Ge₆SnSi₃C₆ (#6), ε_biax = +2% in the (001) plane by DFT (r2SCAN) (remark: doubtful: two programs disagree under PBEsol) → total energy per atom referenced to zero strain 12.18 meV per atom
A15 Cr3Pt (Pm-3n), +0.75% biaxial strain in the (111) plane by r²SCAN-L → volume 12.6 Å³/atom; vs experiment: unstrained Cr3Pt (Pm-3n): volume = 13.03 Å³/atom (diffraction)
NaCsPo (#129) by hybrid DFT (HSE06) → volume 43.6 Å³/atom
Ba₂GeO₄ (#139) by DFT-PBEsol → onset of the high-absorption region (α ≥ 10/μm) 3.923 eV, reflectivity R(λ = 589 nm) 15.36 %, 589 nm refractive index 2.289, imaginary refractive index (589 nm) 0.000, 193 nm refractive index 2.596; vs experiment: Ba2GeO4 (orthorhombic, Pnma): refractive index = 1.87 (at 589 nm, greatest principal value)